Computed values

monoclinic ordered SnS₀.₅Se₁.₅ (Cm, #8), two-dimensional crystal, 2-layer | HLE16 (remark: doubtful) | valence band maximum below the vacuum level 7.50 eV
rhombohedral La₂PbSnO₆ (R3, #146), substitutional nitrogen impurity at the oxygen site (3-fold site), 1 out of 24 | GGA-PBEsol | theoretical largest energy gap near the Fermi level 1.960 eV | theoretical HOMO-LUMO gap 0.216 eV
rhombohedral CdZnSSe (R3m, #160), substitutional lithium impurity at the cadmium site (site 2 of 4), 1 out of 12 | GGA-PBEsol | theoretical largest energy gap near the Fermi level 0.701 eV | theoretical HOMO-LUMO gap 0.000 eV; vs experiment: Cd0.5Zn0.5S0.5Se0.5 (wurtzite, P63mc): band gap 2.43 eV (film, 300 K, optical transmission)
trigonal Ta₃Cu₂Al₃ (P3m1, #156) | r²SCAN | average volume per atom 16.4 Å³ per atom
monoclinic ordered MoS₁.₂Se₀.₈ (Cm, #8), two-dimensional crystal, 1L | r2SCAN+D3(BJ)-ATM | theoretical bandgap energy 1.69 eV
cubic ScNiSn (F4̄3m, #216), (1 1 0) face, d_slab = 4.3 Å | r²SCAN | surface energy 1.40 J/m²
PtPdIn (C2/m), neutral Pt-on-Pd antisite, 36-atom cell | HSE | DOS near E_F (about ±0.4 eV) 0.259 states/eV per atom
MgLa2Pt3Zn4 (P-4m2), neutral Zn interstitial, 30-atom cell | HSE | DOS near E_F (about ±0.4 eV) 0.422 states/eV per atom
Sc7CoCl12 (R-3), Zr substituting for Sc (next to 5 Cl and 1 Co), 1 in 14 | PBE0-1/3 | theoretical largest energy gap near the Fermi level 1.862 eV | theoretical HOMO-LUMO gap 1.862 eV | total spin magnetic moment of the cell 1 Bohr magnetons | highest spin moment of any atom 1.108 Bohr magnetons
tetragonal CaRuB (P4/nmm, #129), (1 0 0) face, d_slab = 9.9 Å | r²SCAN | avg. NN distance r_NN 2.327 angstrom | film thickness measured between the outermost atomic centers 7.859 angstrom | minimum interatomic distance 2.034 angstrom
hexagonal iron tetraboride (FeB₄) (P6₃/mmc, #194), (101̄0) face, d_slab = 9.9 Å | HSE (remark: doubtful: it includes the strain energy of another functional's geometry) | surface energy 2.42 J/m²
tetragonal Ca₂ZrPd₉ (P4/mmm, #123), neutral palladium vacancy defect (site 3 of 4), 24-atom supercell, referenced to the pure elements | r²SCAN (remark: doubtful: the cell, or its vacuum, may be too small for this result) | ΔE_f 1.18 eV
tetragonal YCo₂Si₂ (I4/mmm, #139), substitutional germanium impurity at the silicon site, 25% Ge-doped | GGA-PBEsol | DOS near E_F (about ±0.4 eV) 0.620 states/eV per atom
Ti3B2 (P4/mbm), neutral B vacancy, 30-atom cell | HSE | DOS near E_F (about ±0.4 eV) 0.767 states/eV per atom
triclinic niobium oxide dibromide (NbOBr₂) (P1̄, #2), two-dimensional crystal, 1L | r²SCAN | valence band maximum below the vacuum level 5.97 eV
hexagonal YTlSSe (P6₃mc, #186) | SevenNet-0 (machine-learned potential) | formation energy per atom -1.46 eV/atom